Simulation summary

[DFT-r2SCAN] Ga₄Au₃NiLa₂ (space group P-4m2): N_5d(E_F) of La in states/(eV·La atom) = 0.88, N_4f(E_F) of La in states/(eV·La atom) = 0.089, N_3d(E_F) of Ni in states/(eV·Ni atom) = 0.79, N_5d(E_F) of Au in states/(eV·Au atom) = 0.11, N_4s(E_F) of Ga in states/(eV·Ga atom) = 0.039, N_4p(E_F) of Ga in states/(eV·Ga atom) = 0.48
[DFT-r2SCAN] tetragonal strontium titanate (space group I4/mcm): electron effective mass = 0.71 m_0; vs experimental value: electron mass = 1.5 m_e (single crystal, quantum oscillations)
[DFT-r2SCAN] Pu₂PdRbS₄ (space group Cmcm): 4p-projected electron count per Rb site in the occupied bands = 6.0, DOS-weighted average of E − E_F over occupied Rb 4p states = -11.07 eV, 4d-projected electron count per Pd site in the occupied bands = 9.1, DOS-weighted average of E − E_F over occupied Pd 4d states = -2.62 eV, 6d-projected electron count per Pu site in the occupied bands = 2.1, 5f-projected electron count per Pu site in the occupied bands = 5.3
[r2SCAN+U] VMgSiO₅ (space group P1): density of states effective mass for electrons = 9.1 m_0, conduction-band effective DOS at 300 K = 6.9e+20 cm⁻³, energy separation to the next conduction band of the same spin = 0.01 eV, hole effective mass = 8.7 m_0, valence-band density-of-states effective mass = 9.9 m_0, N_V (300 K) = 7.9e+20 cm⁻³
[r2SCAN+rVV10] C₁₈H₃₀O₂₄Zn₃ (space group C2): theoretical band-gap energy = 3.63 eV
[r2SCAN+U] FeH₆P₃O₁₂ (space group R-3c): C11 = 63.7 GPa, C12 = 22.4 GPa, C13 = 33.6 GPa, C33 = 53.6 GPa, C44 = 26.6 GPa, C14 = -13.5 GPa
[DFT-r2SCAN] Ag₅As (space group Cmmm): (ρλ)_max (worst transport axis) = 16.5 ×10⁻¹⁶ Ω m²
[DFT-r2SCAN] Co₄ScGe₂ (space group P4₂/mnm): ⟨V_Bader⟩(Sc) = 10.8 Å^3, ⟨V_Bader⟩(Co) = 12.2 Å^3, ⟨V_Bader⟩(Ge) = 16.9 Å^3